DFT results

We ran rev-vdW-DF2 on a neutral N interstitial (N_i) in CrB-type nickel monoboride (periodic cell with 24 atoms) and found that its mean density of states in a window of roughly ±0.4 eV centred on E_F is 0.349 states/eV per atom. When the (001) surface of MgZr2O5 (space group Cmcm) (15.6 Å film) is calculated with PW91, the VBM depth below vacuum is 5.40 eV. We ran revPBE on the ZrTi7N4 (010) surface (space group No. 38) (10.5 Å thin film) and found that its WF is 2.79 eV. We ran r²SCAN+rVV10 on A15 Ta3Sn and found that its V/N is 18.5 Å³ per atom. Experiment gives it a volume of 18.36 Å³/atom (diffraction). When Cd3ZnSe3S (space group No. 6) is calculated with PET-OMat-S+D3(BJ) (machine-learned potential), the bulk modulus is 54 GPa. When the silica (010) surface (space group No. 33) (14.1 Å thin film) is calculated with DFT (PBE) (remark: doubtful: it includes the strain energy of another functional's geometry), the surface formation energy is 1.82 J/m^2. When SiO2 (amorphous) is measured, the mean surface energy is 0.27 J/m² (surface enthalpy). When CoNiB (space group No. 46) is calculated with MACE-MPA-0 (machine-learned potential), the lowest zone-centre optic mode frequency (negative when imaginary) is 137.1 1/cm. We ran DFT (PBE) on the (100) surface of Mg2SnO4 (space group Pbam) (10.4 Å film) and found that its theoretical direct gap E_g,dir is 1.890 eV. When TaNbC2 (space group No. 123) is calculated with DFT (PBE), the mean density of states in a window of roughly ±0.4 eV centred on E_F is 0.337 states/eV per atom. When Sn2SeO3 (space group No. 166) is calculated with DFT (PBEsol) (remark: doubtful), the harmonic mean of the directional hole effective masses is 1.288 m_0. We ran DFT-LDA on the Al2CS (11-20) surface (space group No. 160) (5.1 Å thin film) and found that its mean density of states in a window of roughly ±0.2 eV centred on E_F is 0.240 states/eV per atom. We ran r2SCAN meta-GGA on a neutral As antisite on the P site (AsP) (site 3 of 3) in GaAl5P3As3 (space group No. 156) (48-site supercell, all Δμ = 0 relative to the elemental phases) and found that its defect formation energy is 0.22 eV. When a neutral N monovacancy (VN) in ZrNbCN (space group No. 123) (32-site supercell, all Δμ = 0 relative to the elemental phases) is calculated with r2SCAN meta-GGA, the defect formation energy is 3.29 eV. When the (110) surface of γ-TiAl (space group P4/mmm) (16.0 Å film) is calculated with DFT (PBEsol) (remark: doubtful: it includes the strain energy of another functional's geometry), the surface formation energy is 1.83 J/m^2. When selenium (space group No. 221) is calculated with r²SCAN+D4, the mean density of states in a window of roughly ±0.4 eV centred on E_F is 0.477 states/eV per atom. We ran DFT (PBE) on CoPt2Ni (space group No. 47) (remark: doubtful: it includes the strain energy of another functional's geometry) and found that its E_form is -0.08 eV/atom.